Calculated properties

Crystal & Space group & Functional & Atomic volume [Å³/atom] & experiment \\
\hline
VMoN$_2$ & #187 & PET-OMAD-S (machine-learned potential) & 9.1 & - \\
Li$_2$AgAl & #216 & PET-OMat-S (machine-learned potential) & 15.7 & volume = 16.00 Å³/atom (diffraction) \\
LiAgS & #131 & DFT (r2SCAN) & 18.1 & - \\
HfZrCN & #31 & DFT (PBE) & 12.4 & - \\
zincblende ZnSe & #216 & PET-OMAD-S (machine-learned potential) & 22.4 & volume = 22.55 Å³/atom (diffraction) \\
In$_3$PAsSb & #8 & PET-OMAD-S (machine-learned potential) & 29.1 & - \\
TaSnS$_3$Se & #6 & r2SCAN+D3(BJ) & 23.0 & - \\
Zr3Si3N8 & Pm & DFT (PBEsol) & 13.5 & - \\